Q: What does GGA-PBEsol give for TaNbGe (space group P3m1, No. 156)?
A: The C13 is 149.5 GPa, the C33 is 262.2 GPa, the C44 is 78.04 GPa, the direction-averaged Drude plasma frequency is 4.755 eV, the intraband plasma energy for polarisation parallel to the basal plane is 4.728 eV and the Drude plasma energy ħω_p along the c axis is 4.807 eV.

Experiment gives BP (F-43m) a Poisson's ratio of 0.19. Experiment gives BP (sphalerite, F-43m) a Knoop hardness of 3200 kgf/mm², or 31.38 GPa.
Q: What does GGA-PBEsol give for wurtzite BP?
A: The C13 is 28.19 GPa, the C33 is 464.6 GPa, the C44 is 133.7 GPa, the isotropic Poisson ratio (VRH) is 0.135, the hardness (Vickers, empirical estimate) is 24.72 GPa and the longitudinal sound speed in the polycrystalline material is 11.37 km/s.

Q: What does GGA-PBEsol give for AlBAs2 (space group R3m)?
A: The C13 is 44.23 GPa, the C33 is 227.9 GPa, the C44 is 50.93 GPa, the isotropic Poisson ratio (VRH) is 0.230, the hardness (Vickers, empirical estimate) is 8.977 GPa and the longitudinal sound speed in the polycrystalline material is 6.291 km/s.

Q: What does r2SCAN meta-GGA give for Pt2CuAl (space group P3m1, No. 156)?
A: The C13 is 126.3 GPa, the C33 is 341.5 GPa, the C44 is 53.56 GPa, the direction-averaged Drude plasma frequency is 5.727 eV, the intraband plasma energy for polarisation parallel to the basal plane is 6.595 eV and the Drude plasma energy ħω_p along the c axis is 3.379 eV.

Task: estimate the GGA-PBEsol result for ZnSiN2 (space group R-3m, No. 166).
Answer: C13 103.4 GPa, C33 502.8 GPa, C44 65.18 GPa, isotropic Poisson ratio (VRH) 0.285, longitudinal sound speed in the polycrystalline material 8.448 km/s and shear sound speed (polycrystalline) 4.633 km/s

Q: What does GGA-PBEsol give for Nb2RuCu (space group I4/mmm, No. 139)?
A: The C13 is 181.6 GPa, the C33 is 328.3 GPa, the C44 is 106.3 GPa, the direction-averaged Drude plasma frequency is 5.759 eV, the intraband plasma energy for polarisation parallel to the basal plane is 5.898 eV and the Drude plasma energy ħω_p along the c axis is 5.470 eV.

Experimentally, Ag (Fm-3m) has a transverse speed of sound of 1.656 km/s (298 K, quasi-isotropic). Experimentally, Ag (fcc, Fm-3m) has a longitudinal speed of sound of 3.64 km/s (293 K). Experimentally, Ag (phase not stated) has a Poisson's ratio of 0.37 (drawn, annealed).
Q: What does GGA-PBEsol give for hcp Ag (space group P6_3/mmc, No. 194)?
A: The C13 is 80.76 GPa, the C33 is 195.7 GPa, the C44 is 31.23 GPa, the isotropic Poisson ratio (VRH) is 0.362, the longitudinal sound speed in the polycrystalline material is 3.910 km/s and the shear sound speed (polycrystalline) is 1.818 km/s.

As measured, CdTe (F-43m) has a Poisson's ratio of 0.4. As measured, CdTe (zincblende, F-43m) has a longitudinal speed of sound of 3.4 km/s (300 K) and a transverse speed of sound of 1.7 km/s (300 K).
Q: What does GGA-PBEsol give for wurtzite CdTe?
A: The C13 is 28.30 GPa, the C33 is 71.49 GPa, the C44 is 11.82 GPa, the isotropic Poisson ratio (VRH) is 0.351, the longitudinal sound speed in the polycrystalline material is 3.218 km/s and the shear sound speed (polycrystalline) is 1.540 km/s.

Q: What does GGA-PBEsol give for NiCuAl2 (space group P4/mmm, No. 123)?
A: The C13 is 133.4 GPa, the C33 is 182.8 GPa, the C44 is 118.0 GPa, the direction-averaged Drude plasma frequency is 6.599 eV, the intraband plasma energy for polarisation parallel to the basal plane is 6.858 eV and the Drude plasma energy ħω_p along the c axis is 6.048 eV.

Measurements on unstrained SnS2 (2H (also labelled 1T), trigonal berndtite, P-3m1) find a C33 of 39 GPa (single crystal, 295 K, rho*v_L^2 from time-domain Brillouin scattering velocity).
Q: What does PBE+D3(BJ) give for 1T-SnS2 (-2% biaxial strain in the (0001) plane)?
A: The C13 is 14.29 GPa, the C33 is 33.16 GPa, the C44 is 9.64 GPa, the E_strain is 9.113 meV atom⁻¹, the mean in-plane stress (negative in compression) is -3.218 GPa and the isotropic Poisson ratio (VRH) is 0.252.

Q: What does r2SCAN meta-GGA give for NbMo3 (space group P4/mmm, No. 123)?
A: The C13 is 145.5 GPa, the C33 is 453.1 GPa, the C44 is 86.06 GPa, the direction-averaged Drude plasma frequency is 7.642 eV, the intraband plasma energy for polarisation parallel to the basal plane is 7.674 eV and the Drude plasma energy ħω_p along the c axis is 7.579 eV.

Task: estimate the GGA-PBEsol result for PdSe (space group P4_2/mmc, No. 131).
Answer: C13 107.3 GPa, C33 184.3 GPa, C44 7.05 GPa, isotropic Poisson ratio (VRH) 0.438, longitudinal sound speed in the polycrystalline material 3.698 km/s and shear sound speed (polycrystalline) 1.231 km/s

Task: estimate the GGA-PBE result for AlB2-type VB2 (space group P6/mmm) (at 15 GPa).
Answer: C13 168.9 GPa, C33 566.2 GPa, C44 266.6 GPa, isotropic Poisson ratio (VRH) 0.183, longitudinal sound speed in the polycrystalline material 11.50 km/s and shear sound speed (polycrystalline) 7.163 km/s

Q: What does GGA-PBEsol give for InPd2Sb (space group P-6m2, No. 187)?
A: The C13 is 95.31 GPa, the C33 is 186.4 GPa, the C44 is 63.29 GPa, the direction-averaged Drude plasma frequency is 6.516 eV, the intraband plasma energy for polarisation parallel to the basal plane is 7.302 eV and the Drude plasma energy ħω_p along the c axis is 4.551 eV.

Task: estimate the r2SCAN meta-GGA result for epsilon-TiH2 (space group I4/mmm, No. 139).
Answer: C13 116.8 GPa, C33 185.5 GPa, C44 19.82 GPa, direction-averaged Drude plasma frequency 3.247 eV, intraband plasma energy for polarisation parallel to the basal plane 3.182 eV and Drude plasma energy ħω_p along the c axis 3.374 eV

Task: estimate the DFT-LDA result for TiAlN2 (space group P4/mmm, No. 123).
Answer: C13 163.0 GPa, C33 493.3 GPa, C44 202.4 GPa, isotropic Poisson ratio (VRH) 0.215, longitudinal sound speed in the polycrystalline material 10.73 km/s and shear sound speed (polycrystalline) 6.470 km/s

Task: estimate the r2SCAN meta-GGA result for Nb2MoRu (space group P4/mmm).
Answer: C13 138.2 GPa, C33 431.9 GPa, C44 78.11 GPa, direction-averaged Drude plasma frequency 4.475 eV, intraband plasma energy for polarisation parallel to the basal plane 4.524 eV and Drude plasma energy ħω_p along the c axis 4.373 eV

Task: estimate the GGA-PBEsol result for Al3Sb2As (space group I-4m2, No. 119).
Answer: C13 44.39 GPa, C33 86.29 GPa, C44 39.69 GPa, isotropic Poisson ratio (VRH) 0.274, hardness (Vickers, empirical estimate) 4.733 GPa and longitudinal sound speed in the polycrystalline material 4.966 km/s

Task: estimate the GGA-PBEsol result for Pb3STe2 (space group P-3m1).
Answer: C13 38.21 GPa, C33 68.45 GPa, C44 46.43 GPa, isotropic Poisson ratio (VRH) 0.260, longitudinal sound speed in the polycrystalline material 3.248 km/s and shear sound speed (polycrystalline) 1.850 km/s

Q: What does GGA-PBEsol give for GaAlN2 (space group R3m) (-0.8% biaxial strain in the (0001) plane)?
A: The C13 is 91.69 GPa, the C33 is 427.9 GPa, the C44 is 93.36 GPa, the E_strain is 2.233 meV atom⁻¹, the mean in-plane stress (negative in compression) is -3.818 GPa and the isotropic Poisson ratio (VRH) is 0.271.

Task: estimate the GGA-PBE result for YGaN2 (space group P-4m2).
Answer: C13 107.0 GPa, C33 161.0 GPa, C44 32.46 GPa, isotropic Poisson ratio (VRH) 0.371, longitudinal sound speed in the polycrystalline material 5.768 km/s and shear sound speed (polycrystalline) 2.611 km/s

Q: What does GGA-PBEsol give for HfZrCO (space group P3m1, No. 156)?
A: The C13 is 114.9 GPa, the C33 is 394.8 GPa, the C44 is 98.18 GPa, the direction-averaged Drude plasma frequency is 3.210 eV, the intraband plasma energy for polarisation parallel to the basal plane is 2.715 eV and the Drude plasma energy ħω_p along the c axis is 4.021 eV.

Task: estimate the GGA-PBEsol result for L11 NiCu (space group R-3m, No. 166).
Answer: C13 116.2 GPa, C33 359.1 GPa, C44 66.09 GPa, isotropic Poisson ratio (VRH) 0.317, longitudinal sound speed in the polycrystalline material 5.730 km/s and shear sound speed (polycrystalline) 2.964 km/s

Q: What does r2SCAN meta-GGA give for gamma-TiAl (space group P4/mmm)?
A: The C13 is 87.55 GPa, the C33 is 185.4 GPa, the C44 is 124.5 GPa, the direction-averaged Drude plasma frequency is 4.984 eV, the intraband plasma energy for polarisation parallel to the basal plane is 5.180 eV and the Drude plasma energy ħω_p along the c axis is 4.569 eV.

Experiment gives Sn (I41/amd) a C13 of 37.4 GPa (β, 301 K), a C33 of 87 GPa (tetragonal, single crystal, 293 K), a C44 of 21.93 GPa (white tin, single crystal, 288 K) and a Poisson's ratio of 0.36.
Task: estimate the r2SCAN meta-GGA result for β-Sn (space group I41/amd).
Answer: C13 36.39 GPa, C33 90.76 GPa, C44 26.45 GPa and isotropic Poisson ratio (VRH) 0.309

Task: estimate the GGA-PBEsol result for AlBNP (space group P3m1, No. 156).
Answer: C13 59.50 GPa, C33 393.4 GPa, C44 78.55 GPa, isotropic Poisson ratio (VRH) 0.225, longitudinal sound speed in the polycrystalline material 10.39 km/s and shear sound speed (polycrystalline) 6.189 km/s

Task: estimate the DFT-LDA result for LaGa2 (space group P6/mmm).
Answer: C13 43.51 GPa, C33 107.0 GPa, C44 61.45 GPa, isotropic Poisson ratio (VRH) 0.205, longitudinal sound speed in the polycrystalline material 4.753 km/s and shear sound speed (polycrystalline) 2.896 km/s

Task: estimate the GGA-PBEsol result for TiWC (space group P3m1, No. 156).
Answer: C13 134.0 GPa, C33 485.2 GPa, C44 102.9 GPa, direction-averaged Drude plasma frequency 1.719 eV, intraband plasma energy for polarisation parallel to the basal plane 1.604 eV and Drude plasma energy ħω_p along the c axis 1.927 eV